Simulation summary

[HSE06] Al6C3N2 (R-3m, No. 166): calculated largest E_g near the Fermi energy = 0.433 eV, calculated E_gap (HOMO-LUMO) = 0.433 eV
[HSE06] cotunnite HfO2 (Pnma, No. 62), Ru substitutional on Hf (Ru(Hf)), 1-in-8 replacement: lattice parameter a = 5.644 Å, b lattice parameter = 3.309 Å, c-axis lattice parameter = 6.400 Å, average of the 9 shortest interatomic distances from the doping site = 2.326 Å, volumetric strain based on volume per atom = 0.571 %
[MS1] Hf3Ge2 (P4/mbm, No. 127): mean density of states in a window of roughly ±0.2 eV centred on E_F = 0.704 states/eV per atom
[LDA] Rb3CsGe2Cl6Br2 (Amm2, No. 38) (remark: doubtful: it includes the strain energy of another functional's geometry): ΔE_f = -1.77 eV/atom
[PBEsol] NbAgRb2S4 (Fddd, No. 70): ΔE_f = -1.04 eV/atom
[HSE06] AlZnPdBa (R3m, No. 160) (remark: doubtful: it includes the strain energy of another functional's geometry): ΔE_f = -0.55 eV/atom
[PBEsol] LaIr (P63/mmc), (10-10) surface, 3.8 Å film: surface energy = 1.15 J/m^2
[r²SCAN] InPd2Ti2Sb (Fdd2, No. 43), neutral Ti interstitial (Ti(i)), 24-atom cell, chemical potentials of the pure elements: energy of formation = 0.35 eV
[HSE06] AlTaTi (P63/mmc, No. 194), (10-10) face, 3.9-Å-thick slab (remark: doubtful: it includes the strain energy of another functional's geometry): surface energy = 2.56 J/m^2
[HSE06] AlFeMgO4 (Imma, No. 74), neutral Fe-on-Mg antisite defect (Fe(Mg)), 28-atom simulation cell (remark: doubtful): calculated largest E_g near the Fermi energy = 1.177 eV
[r²SCAN] CdZn3Se4 (Cm), Cu substituting for Cd, 1 in 4 (remark: doubtful: the moment doesn't fit the electron count, so bands are partly filled on this k-mesh): calculated largest E_g near the Fermi energy = 1.286 eV, calculated E_gap (HOMO-LUMO) = 0.000 eV; vs expt.: CdZn3Se4 (alloy, F-43m): band gap 2.46 eV (film, 15 K, photoluminescence)
[PBEsol] CoCaSi (P4/nmm, No. 129), (100) face, 17.4-Å-thick slab: WF = 3.39 eV
[r²SCAN] ZrCo4Ge6 (I-42m): mean density of states in a window of roughly ±0.4 eV centred on E_F = 0.521 states/eV per atom
[rVV10] MoWTa2O11 (R3m, No. 160), sheet, thickness 1 layer (remark: doubtful): EA = 6.14 eV
[AM05] α-CaB2H8 (Fddd, No. 70), neutral Ca interstitial (Ca(i)), 44-atom cell, chemical potentials of the pure elements (remark: doubtful: it includes the strain energy of another functional's geometry): energy of formation = 1.18 eV
[HSE06] AlIn6ScN8 (C2/m, No. 12), neutral In monovacancy (V(In)) (site 2 of 3), 32-atom simulation cell: calculated largest E_g near the Fermi energy = 0.522 eV, calculated E_gap (HOMO-LUMO) = 0.000 eV, net spin magnetisation per cell = 3 μ_B, largest local spin magnetic moment μ_spin = 0.487 μ_B
[PBEsol] CoAgCl3 (Cmc21, No. 36), sheet, thickness 1 layer (remark: not the ground state): magnetic moment per atom = 0.60 Bohr magnetons per atom
[PET-OMat-S (machine-learned potential)] BeSiSb2 (I-42d), B substituting for Si, 1 in 8: substitution energy = 1.00 eV
[r²SCAN] Ti4C2SSe (P-6m2, No. 187), (11-20) face, 4.8-Å-thick slab: surface energy = 2.14 J/m^2
[r2SCAN+rVV10] TiZrThO6 (Cm, No. 8), (010) face, 5.8-Å-thick slab (remark: doubtful: it includes the strain energy of another functional's geometry): surface energy = 1.28 J/m^2
[PBEsol] CuRbTe3 (C2/c, No. 15), Pd substitutional on Cu (Pd(Cu)), 1-in-6 replacement: substitution energy = -0.51 eV
[PBEsol+DMFT] CsCl-type AlFe, Pd substitutional on Al (Pd(Al)), 1-in-16 replacement: largest long-lived d-shell local moment in the paramagnetic state = 0.625 μ_B, maximum instantaneous local moment of a d shell = 1.786 μ_B
[HSE06] post-perovskite MgGeO3 (Cmcm), (110) surface, 5.4 Å film: EA = 3.12 eV
[PBEsol] Mo4W3Ta2 (P-3m1, No. 164): lattice parameter a = 4.466 Å, c-axis lattice parameter = 8.266 Å